First-principles data

Crystal, Symmetry, System, Method, Remark, Result, measured
La2FeAlO6, P4/mmm, -, LAK, -, density of states within about 0.2 eV of the Fermi level 0.281 states/eV per atom; spin polarisation near the Fermi level -33.23 %; largest spin moment on one atom 2.242 μB, -
cubic BTO, "Pm-3m, #221", +1.2% biaxial strain parallel to (111), rigid-ion Morse (force field), -, "energy relative to the unstrained cell 4.226 meV/atom; mean in-plane stress, positive in tension 4.303 GPa", -
Mo3 S8 Ti1, "P-6m2, #187", "-3% (0001) biaxial strain, out-of-plane dimension fixed", r2SCAN+D3(BJ), "doubtful: the average over energy may be far from the value at the Fermi level itself, and can even change the other way", density of states within about 0.4 eV of the Fermi level 0.112 states/eV per atom, -
B2 RuHf, "Pm-3m, #221", -, r2SCAN, -, volume 17 Å³ per atom, volume = 16.90 Å³/atom (diffraction)